In the lab, Li2AgBi (F-43m) shows a volume of 19.10 Å³/atom (diffraction). Li₂AgBi (Fm3̄m, cubic) was studied in PET-OMAD-S (machine-learned potential), where its volume equals 18.0 Å³ per atom.

In experiments on Ir (Fm-3m), the volume is 14.15 Å³/atom (diffraction). Within MACE-MPA-0 (machine-learned potential), iridium (P6₃/mmc, hexagonal) is found to have a volume of 14.4 Å³ per atom.